Compound, Space group, System, Theory, Remark, Result, lab value
KNaO, F-43m, -, HSE06@PBE, -, calculated bandgap energy 3.11 eV, -
W2Mo2SeS7, Cm, -, PBE+D3(BJ), -, a 24.99 Å; unit-cell edge length b 3.166 Å; cell parameter along the c axis 5.481 Å; density 6.773 g/cm³; average distance from each atom to its closest neighbor 2.413 Å; lattice angle β of the conventional cell 102.7 deg, -
C2NbZr, R-3m, -, PET-MAD-S 1.6 (machine-learned potential), -, V/N 12.0 Å³ per atom, -
Mg2Ni, Fm-3m, -, DFT (LDA), -, N(E) within ~0.2 eV of EF 0.370 states/eV per atom; Fermi-surface average of vF 7.942 10⁵ m/s; ΔE relative to P6222 238.5 meV atom⁻¹, -
K3P, P6_3/mmc, +3.6% shear strain between [1-100] and [0001], DFT (LDA), doubtful, harmonic average of the effective mass of holes over crystal directions 1.508 m0, -
ordered Ta0.75Nb0.25NO, Cm, -, mBJ, -, calculated lowest direct bandgap 2.913 eV, -
ordered Sn0.5Si0.5O2, P2, +0.75% uniaxial strain along [010], DFT (PBEsol), -, calculated lowest direct bandgap 2.682 eV, -
MoSSe, P6_3mc, +0.75% biaxial strain in the (0001) plane, PBE+D3(BJ), -, V/N 18.6 Å³ per atom, -
Ga6N5P, P3m1, +2% biaxial strain in the (0001) plane, PET-MAD-S 1.6 (machine-learned potential), -, V/N 13.0 Å³ per atom, -
Mn2S3Zn, C2/m, C2/m order, vdW-DF2, not the ground state; doubtful: it includes the strain energy of another functional's geometry, relative energy vs. Immm ordering -16.74 meV atom⁻¹, -
InO4P, Cmmm, -, DFT (PBE), without LO-TO splitting, top zone-centre optical mode 820 cm-1, -
h-BN, -, at 2 GPa, GW (G₀W₀@PBE), -, calculated bandgap energy 4.54 eV, "BN (hexagonal, P63/mmc) at ambient pressure: band gap = 6.4 eV (approximate)"
Se4SnZr, Cmmm, at 1.5 GPa, DFT (PBEsol), -, N(E) within ~0.2 eV of EF 0.182 states/eV per atom, -
Zn5Se2Te3, I-4m2, -, DFT (PBE), -, a 4.256 Å; cell parameter along the c axis 29.91 Å; density 5.319 g/cm³; average distance from each atom to its closest neighbor 2.578 Å; shortest center-to-vertex distance in the Se coordination polyhedron 2.530 Å; maximum distance from Se to its first-shell neighbors 2.530 Å, -
rock-salt BrNa, Fm-3m, -, DFT (PBEsol), without LO-TO splitting, top zone-centre optical mode 138 cm-1, "BrNa (Fm-3m): highest zone-centre phonon = 135 cm⁻¹ (film, far-infrared transmission)"
B2 AgMg, Pm-3m, -0.75% biaxial strain in the (111) plane, DFT (PBEsol), -, a 3.270 Å; density 6.278 g/cm³; average distance from each atom to its closest neighbor 2.825 Å; shortest center-to-vertex distance in the Mg coordination polyhedron 2.825 Å; maximum distance from Mg to its first-shell neighbors 2.852 Å; lattice strain Δd/d0 of the (111) planes 0.304 %, "unstrained AgMg (beta', Pm-3m): density = 6.033 g/cm³ (single crystal, 300 K); unstrained AgMg (B2, Pm-3m): a = 3.32 Å"
ordered Cd0.2Hg0.2Zn0.6Te, Cc, -, PET-OMAD-S (machine-learned potential), -, Hill shear modulus 18.21 GPa; VRH-averaged elastic modulus E 48.09 GPa; highest zone-center phonon frequency of the computed cell 184.7 cm-1; energy difference ΔE with respect to the Cm arrangement having 33% dissimilar-atom pairs 0.111 meV atom⁻¹; Poisson's ratio (Hill) 0.320; polycrystalline P-wave velocity 3.317 km s⁻¹, -
Ge2In2STe4, Cm, -, DFT (r2SCAN), -, V/N 30.0 Å³ per atom, -
MoN2Zr, R-3m, -, DFT (LDA), doubtful: it includes the strain energy of another functional's geometry, E_form -1.36 eV/atom, -
c-O2Zr, -, -, DFT (PBE), -, polycrystalline P-wave velocity 7.817 km s⁻¹; polycrystalline transverse sound velocity 4.105 km s⁻¹; Debye temperature from elastic constants 611.4 K, "O2Zr (phase not stated): longitudinal speed of sound = 7020 m/s (ceramic, sample density 5.70 g/cm3), transverse speed of sound = 3660 m/s (ceramic, sample density 5.70 g/cm3)"
Ge3As4, P31c, -, DFT (PBEsol), -, density 5.055 g/cm³; average distance from each atom to its closest neighbor 2.468 Å; a 10.32 Å; cell parameter along the c axis 7.380 Å; mean first-shell distance at the As site 2.571 Å, -
ordered Al0.75In0.25N, Cm, +0.75% uniaxial strain along [010], HSE06@PBE, -, calculated lowest direct bandgap 3.522 eV, -
ordered Ga1.5Al0.5O3, R3, -, PBE+D3(BJ), -, harmonic average of the effective mass of holes over crystal directions 1.535 m0, -
Li8O6Pb, R-3, on the lattice of Li8VO6, PBE+U, -, calculated bandgap energy 3.39 eV, -
ordered RuGe0.75Si0.25, R3, -, PET-MAD-S 1.6 (machine-learned potential), -, V/N 14.1 Å³ per atom, -
BeSe2Sn, R-3m, -, PET-OMat-S (machine-learned potential), -, second-order elastic constant C44 27.58 GPa; Poisson's ratio (Hill) 0.392; polycrystalline P-wave velocity 3.775 km s⁻¹; polycrystalline transverse sound velocity 1.590 km s⁻¹; Debye temperature from elastic constants 194.8 K, -
AlB2-type B2Nb, P6/mmm, +1.5% uniaxial strain along [1-100], DFT (PBEsol), -, V/N 9.2 Å³ per atom, -
nantokite (ClCu), -, -, DFT (PBE), -, harmonic average of the effective mass of holes over crystal directions 0.797 m0, "hole mass = 1.8 m_e (from exciton reduced and total masses, exciton spectroscopy)"
In3P2As, I-4m2, -, GFN1-xTB (tight binding), -, relative energy vs. C222 ordering 3.855 meV atom⁻¹, -
FeMn2Ni4Pt, Pmm2, -1.5% biaxial strain in the (010) plane, DFT (PBEsol), -, magnetization M 1.25 μ_B/atom, -
OSn, Cmc2_1, -, HSE06@PBE, -, calculated bandgap energy 2.08 eV, OSn (P4/nmm): band gap = 0.7 eV
ordered InSe0.25S0.75, P-3m1, -, PBE+D3(BJ), -, electron effective mass m* 0.12 m0, -